Computed values

DFT-LDA run on CoPd3 (P4/mmm, tetragonal), at 4 GPa finished: electronic density of states near the Fermi level (within about 0.2 eV) = 1.662 states/eV per atom, mean Fermi velocity ⟨vF⟩ = 2.031 10⁵ m/s, spin polarization near EF = -47.62 %, largest atomic spin magnetic moment = 1.932 Bohr magnetons; vs experiment: CoPd3 (phase not stated) at ambient pressure: ordered moment 2 μB (for Co, neutron diffraction)
r²SCAN run on MoCrSi2 (P2_1, monoclinic), -2.4% (001) biaxial strain, out-of-plane dimension fixed finished: electronic density of states near the Fermi level (within about 0.2 eV) = 0.521 states/eV per atom, spin polarization near EF = 14.79 %
WC run on KNaPbN2 (P-4m2, tetragonal) (remark: doubtful) finished: electronic density of states near the Fermi level (within about 0.2 eV) = 0.157 states/eV per atom
GGA-PBEsol run on Ag2In (P6_3/mmc, hexagonal) finished: electronic density of states near the Fermi level (within about 0.2 eV) = 0.246 states/eV per atom
GGA-PBE run on Zr2CN (P4/mmm) finished: electronic density of states near the Fermi level (within about 0.2 eV) = 0.256 states/eV per atom, mean Fermi velocity ⟨vF⟩ = 7.936 10⁵ m/s, G_VRH = 173.2 GPa, isotropic Young's modulus in the Voigt–Reuss–Hill (VRH) scheme = 418.0 GPa, second-order elastic constant C11 = 463.8 GPa, second-order elastic constant C12 = 142.1 GPa
SCAN run on HfZrN2 (Pmmn, orthorhombic) finished: electronic density of states near the Fermi level (within about 0.2 eV) = 0.254 states/eV per atom
PW91 run on Pt (Fm-3m) finished: electronic density of states near the Fermi level (within about 0.2 eV) = 1.894 states/eV per atom, mean Fermi velocity ⟨vF⟩ = 4.091 10⁵ m/s
GGA-PBEsol run on Mn2PtNi (Pmmm, orthorhombic), +1.5% (001) biaxial strain, out-of-plane dimension fixed (remark: doubtful) finished: electronic density of states near the Fermi level (within about 0.2 eV) = 1.332 states/eV per atom, mean Fermi velocity ⟨vF⟩ = 2.126 10⁵ m/s
GGA-PBE run on L11 PtCu (R-3m), +2% uniaxial strain along [0001] finished: electronic density of states near the Fermi level (within about 0.2 eV) = 0.427 states/eV per atom, mean Fermi velocity ⟨vF⟩ = 7.528 10⁵ m/s, strain energy per atom = 3.761 meV/atom, uniaxial tensile stress (negative in compression) = 4.651 GPa
r²SCAN run on CdMg (P-6m2, hexagonal), at the lattice parameters of CdZn finished: electronic density of states near the Fermi level (within about 0.2 eV) = 0.273 states/eV per atom, mean Fermi velocity ⟨vF⟩ = 12.32 10⁵ m/s
GGA-PBEsol run on Co3Pd3In2Bi2 (Pmm2, orthorhombic), biaxially strained by +1% in the (010) plane finished: electronic density of states near the Fermi level (within about 0.2 eV) = 0.785 states/eV per atom, spin polarization near EF = -27.46 %, largest atomic spin magnetic moment = 1.361 Bohr magnetons, strain energy per atom = 2.864 meV/atom, avg. in-plane stress (+ = tension) = 2.547 GPa
GGA-PBE run on HfSnS4 (Cmmm, orthorhombic) finished: electronic density of states near the Fermi level (within about 0.2 eV) = 0.074 states/eV per atom
GGA-PBEsol run on CoNi2Si6 (P-3m1, trigonal), biaxially strained by -3% in the (0001) plane finished: electronic density of states near the Fermi level (within about 0.2 eV) = 0.140 states/eV per atom, strain energy per atom = 29.22 meV/atom, avg. in-plane stress (+ = tension) = -13.17 GPa
GGA-PBE run on NdPt5 (P6/mmm, hexagonal), under uniaxial strain of +1% in the [0001] direction finished: electronic density of states near the Fermi level (within about 0.2 eV) = 1.743 states/eV per atom, spin polarization near EF = 58.57 %, largest atomic spin magnetic moment = 3.034 Bohr magnetons, strain energy per atom = 1.478 meV/atom, uniaxial tensile stress (negative in compression) = 2.663 GPa
GGA-PBE run on Ti2SiGe (Pmmm, orthorhombic), under uniaxial strain of -3% in the [001] direction finished: electronic density of states near the Fermi level (within about 0.2 eV) = 0.568 states/eV per atom
optB86b-vdW run on Fe3Sn (P6_3/mmc, hexagonal) finished: electronic density of states near the Fermi level (within about 0.2 eV) = 0.645 states/eV per atom, spin polarization near EF = -13.13 %, largest atomic spin magnetic moment = 2.193 Bohr magnetons; vs experiment: ordered moment 2.2 μB (for Fe, saturation magnetisation)